DFT results

compound & space group & method & result & experimental value \\
\hline
Mg2HgCdSe4 & I-42m & r2SCAN and r2SCAN+rVV10 & refractive index for light polarized perpendicular to the c axis 2.431; index of refraction for c-polarized light 2.392 & - \\
SnHPO3 & Cc & r2SCAN and r2SCAN+rVV10 & refractive index with the optical electric field at polar angle 32° from the z-axis and azimuthal angle 0° from the x-axis 1.831; refractive index for polarisation parallel to the b-axis 1.882; refractive index with the optical electric field at polar angle 58° from the z-axis and azimuthal angle 180° from the x-axis 1.892 & - \\
8H-SiC & - & DFT (r2SCAN) & refractive index for light polarized perpendicular to the c axis 2.557; index of refraction for c-polarized light 2.588 & SiC (moissanite, P63mc): refractive index 2.654 (single crystal, at 755 nm, along c); SiC (α, P63mc): refractive index 2.654 (in the basal plane, 298 K) \\
C2H9Ag2N2S3Sb & Pc & DFT (r2SCAN) & refractive index for polarisation parallel to the b-axis 1.976; refractive index with the optical electric field at polar angle 50° from the z-axis and azimuthal angle 180° from the x-axis 2.249; refractive index with the optical electric field at polar angle 40° from the z-axis and azimuthal angle 0° from the x-axis 2.325 & - \\
AgCuAl2Te4 & I-4 & r2SCAN and r2SCAN+rVV10 & refractive index for light polarized perpendicular to the c axis 2.863; index of refraction for c-polarized light 2.848 & - \\
TeOF2 & P21 & DFT (r2SCAN) & refractive index with the optical electric field at polar angle 21° from the z-axis and azimuthal angle 180° from the x-axis 1.776; refractive index with the optical electric field at polar angle 69° from the z-axis and azimuthal angle 0° from the x-axis 1.806; refractive index for polarisation parallel to the b-axis 1.821 & - \\
KNdSiS4 & P21 & DFT (r2SCAN) & refractive index with the optical electric field at polar angle 3° from the z-axis and azimuthal angle 0° from the x-axis 1.940; refractive index for polarisation parallel to the b-axis 2.142; refractive index with the optical electric field at polar angle 87° from the z-axis and azimuthal angle 180° from the x-axis 2.198 & - \\
chalcopyrite InGaP2 & - & DFT (r2SCAN) & refractive index for light polarized perpendicular to the c axis 3.107; index of refraction for c-polarized light 3.083 & - \\
CaLaMgTaO6 & Pc & DFT (r2SCAN) & refractive index with the optical electric field at polar angle 22° from the z-axis and azimuthal angle 180° from the x-axis 2.027; refractive index for polarisation parallel to the b-axis 2.036; refractive index with the optical electric field at polar angle 68° from the z-axis and azimuthal angle 0° from the x-axis 2.054 & - \\
HfZrO4 & P21 & DFT (r2SCAN) & refractive index with the optical electric field at polar angle 2° from the z-axis and azimuthal angle 180° from the x-axis 2.184; refractive index for polarisation parallel to the b-axis 2.193; refractive index with the optical electric field at polar angle 88° from the z-axis and azimuthal angle 0° from the x-axis 2.244 & - \\
ZnBeTe2 & Cm & r2SCAN and r2SCAN+rVV10 & refractive index with the optical electric field at polar angle 81° from the z-axis and azimuthal angle 0° from the x-axis 2.706; refractive index for polarisation parallel to the b-axis 2.709; refractive index with the optical electric field at polar angle 9° from the z-axis and azimuthal angle 180° from the x-axis 2.731 & - \\
Cd2TeS & I-42d & DFT (r2SCAN) & refractive index for light polarized perpendicular to the c axis 2.564; index of refraction for c-polarized light 2.583 & - \\
Ag2WS4 & P-42m & r2SCAN and r2SCAN+rVV10 & refractive index for light polarized perpendicular to the c axis 2.307; index of refraction for c-polarized light 2.073 & - \\
Zn3In2Se6 & R3 & DFT (r2SCAN) & refractive index for light polarized perpendicular to the c axis 2.588; index of refraction for c-polarized light 2.590 & - \\
MgHg2CdTe4 & I-42m & DFT (r2SCAN) & refractive index for light polarized perpendicular to the c axis 3.003; index of refraction for c-polarized light 2.948 & - \\
Sr2SeO5 & I4mm & DFT (r2SCAN) & refractive index for light polarized perpendicular to the c axis 1.788; index of refraction for c-polarized light 1.714 & - \\
CdAl4Sb4S & R3m & r2SCAN and r2SCAN+rVV10 & refractive index for light polarized perpendicular to the c axis 3.034; index of refraction for c-polarized light 3.025 & - \\
K3Nb3O6(BO3)2 & P31m & DFT (r2SCAN) & refractive index for light polarized perpendicular to the c axis 2.027; index of refraction for c-polarized light 2.004 & - \\
Sr2Al2O5 & Ima2 & DFT (r2SCAN) & na 1.826; refractive index for polarisation parallel to the b-axis 1.809; index of refraction for c-polarized light 1.804 & - \\
YCuSeS & P3m1 & DFT (r2SCAN) & refractive index for light polarized perpendicular to the c axis 2.865; index of refraction for c-polarized light 2.804 & - \\
SrLaPSe & R3m & DFT (r2SCAN) & refractive index for light polarized perpendicular to the c axis 2.769; index of refraction for c-polarized light 2.596 & - \\
AgCuAl2Se4 & I-42m & DFT (r2SCAN) & refractive index for light polarized perpendicular to the c axis 2.544; index of refraction for c-polarized light 2.619 & - \\
YAgMgF6 & P42nm & DFT (r2SCAN) & refractive index for light polarized perpendicular to the c axis 1.491; index of refraction for c-polarized light 1.526 & - \\
AlAsO4 & P3121 & DFT (r2SCAN) & refractive index for light polarized perpendicular to the c axis 1.596; index of refraction for c-polarized light 1.609 & refractive index 1.591 (at 589 nm, in the basal plane), refractive index 1.608 (alarsite, at 589 nm, along c) \\
CaGeS2 & Pmc21 & DFT (r2SCAN) & na 3.485; refractive index for polarisation parallel to the b-axis 3.039; index of refraction for c-polarized light 2.737 & - \\
MgCdTeSe & R3m & r2SCAN and r2SCAN+rVV10 & refractive index for light polarized perpendicular to the c axis 2.408; index of refraction for c-polarized light 2.374 & - \\
Ba4B11O20F & Cmc21 & DFT (r2SCAN) & na 1.634; refractive index for polarisation parallel to the b-axis 1.645; index of refraction for c-polarized light 1.631 & - \\
SeS & C2 & DFT (r2SCAN) & refractive index with the optical electric field at polar angle 82° from the z-axis and azimuthal angle 180° from the x-axis 2.241; refractive index for polarisation parallel to the b-axis 2.322; refractive index with the optical electric field at polar angle 8° from the z-axis and azimuthal angle 0° from the x-axis 2.956 & - \\
gamma-Sr3WO6 & - & DFT (r2SCAN) & refractive index for polarisation parallel to the b-axis 1.980; refractive index with the optical electric field at polar angle 50° from the z-axis and azimuthal angle 180° from the x-axis 1.986; refractive index with the optical electric field at polar angle 40° from the z-axis and azimuthal angle 0° from the x-axis 1.995 & - \\
Sr(PF6)2 & P-4m2 & DFT (r2SCAN) & refractive index for light polarized perpendicular to the c axis 1.353; index of refraction for c-polarized light 1.351 & - \\
Na2BaTi2Si4O14 & Ima2 & DFT (r2SCAN) & na 1.745; refractive index for polarisation parallel to the b-axis 1.753; index of refraction for c-polarized light 1.779 & refractive index 1.789 (batisite, at 589 nm, greatest principal value) \\
CsClO3 & R3m & DFT (r2SCAN) & refractive index for light polarized perpendicular to the c axis 1.594; index of refraction for c-polarized light 1.492 & refractive index 1.587 (powder, at 589 nm, in the basal plane, grain immersion in white light), refractive index 1.508 (powder, at 589 nm, along c, grain immersion in white light) \\